First-principles data

Fe$_{6}$Ge$_{6}$Nb [No. 191], ferromagnetic (0001) sheets with alternating magnetization by revPBE => average DOS within approximately ±0.4 eV of the Fermi level 0.688 states/eV per atom, maximum local spin moment 2.147 μ_B, ΔE relative to the FM-initialized calculation -43.40 meV per Fe atom [experiment: Fe6Ge6Nb (P6/mmm): ordered moment = 2.05 μB (for Fe, 2 K, powder neutron diffraction)]
orthorhombic NiSiTi, (001) in-plane biaxial strain of -2% by DFT (PBEsol) => average DOS within approximately ±0.4 eV of the Fermi level 0.503 states/eV per atom, elastic strain energy 11.69 meV per atom, mean in-plane stress σ$_{∥}$ (positive = tensile) -7.511 GPa
AlC$_{3}$Ta$_{4}$ MAX phase by DFT (PBEsol) => average DOS within approximately ±0.4 eV of the Fermi level 0.292 states/eV per atom
VMo2N3 [P-6m2] by AM05+SOC => average DOS within approximately ±0.4 eV of the Fermi level 0.486 states/eV per atom
Ru2CoPdSi8 [R3m], at 6 GPa by DFT (PBEsol) => average DOS within approximately ±0.4 eV of the Fermi level 0.345 states/eV per atom
μ-Fe$_{6}$Ta$_{7}$ by WC => average DOS within approximately ±0.4 eV of the Fermi level 1.064 states/eV per atom, spin polarization around the Fermi energy -11.73 %, maximum local spin moment 1.181 μ_B
Mo5B2Si [I4/mcm], at 20 GPa by r2SCAN meta-GGA => average DOS within approximately ±0.4 eV of the Fermi level 0.552 states/eV per atom
Al$_{3}$As$_{8}$B$_{5}$ [No. 6], P = 4 GPa by rev-vdW-DF2 => average DOS within approximately ±0.4 eV of the Fermi level 0.191 states/eV per atom
ordered Ta$_{0.5}$Nb$_{0.5}$N [No. 174] by DFT-LDA => average DOS within approximately ±0.4 eV of the Fermi level 0.128 states/eV per atom
CNTiW [No. 143], P = 10 GPa by TPSS => average DOS within approximately ±0.4 eV of the Fermi level 0.341 states/eV per atom
CuGa$_{5}$Se$_{8}$ [No. 216], at the lattice parameters of CuAl$_{5}$Se$_{8}$ by DFT (PBEsol) => average DOS within approximately ±0.4 eV of the Fermi level 0.218 states/eV per atom
C5Si7 [P3m1], +3.6% shear strain between [1-100] and [0001] by DFT (PBEsol) => average DOS within approximately ±0.4 eV of the Fermi level 0.181 states/eV per atom, elastic strain energy 4.338 meV per atom, shearing stress 3.286 GPa